We ran r2SCAN meta-GGA on tungsten diphosphide (Cmc2₁, #36) (+1% biaxial strain in the (001) plane) (remark: without LO-TO splitting) and found that its top optical phonon is 539 cm⁻¹. In the lab, unstrained WP2 (Cmc21) shows a highest zone-centre phonon of 550 cm⁻¹ (single crystal, Raman scattering). When Zr3C2As (P63/mmc) is calculated with DFT (PBEsol) (remark: without LO-TO splitting), the top optical phonon is 581 cm⁻¹. We ran r2SCAN meta-GGA on Ba₂Se₃ (I4₁md, #109) (remark: without LO-TO splitting) and found that its top optical phonon is 264 cm⁻¹. When As₃BGa₂ (Imm2, #44) (on the lattice of Ga2BP3) is calculated with r2SCAN meta-GGA (remark: without LO-TO splitting), the top optical phonon is 703 cm⁻¹. We ran DFT (PBEsol) on La2Pt2Al (Immm) (remark: without LO-TO splitting) and found that its top optical phonon is 291 cm⁻¹. We ran HSE06 hybrid DFT on Pb4SSe2Te (R3m) (remark: without LO-TO splitting) and found that its top optical phonon is 200 cm⁻¹. We ran DFT (PBEsol) on HfMgO₅Si (Cc, #9) (on the lattice of MgTiSiO5) (remark: without LO-TO splitting) and found that its top optical phonon is 1032 cm⁻¹. When InMgRhTi (F-43m, #216) is calculated with DFT (PBEsol) (remark: without LO-TO splitting), the top optical phonon is 314 cm⁻¹. When Cs₂F₅Mo (P4/mmm, #123) (+1.5% biaxial strain in the (001) plane) is calculated with DFT (PBEsol) (remark: not the ground state; without LO-TO splitting), the top optical phonon is 498 cm⁻¹. We ran r2SCAN meta-GGA on CsAgH2I4 (I422) (remark: without LO-TO splitting) and found that its top optical phonon is 691 cm⁻¹. When Sc3AlN4 (I4/mmm) is calculated with r2SCAN meta-GGA (remark: without LO-TO splitting), the top optical phonon is 613 cm⁻¹. We ran DFT (PBEsol) on Sr4ZnCdBi4 (Cm) (+3.6% biaxial strain in the (001) plane, other dimensions held) (remark: without LO-TO splitting) and found that its top optical phonon is 141 cm⁻¹.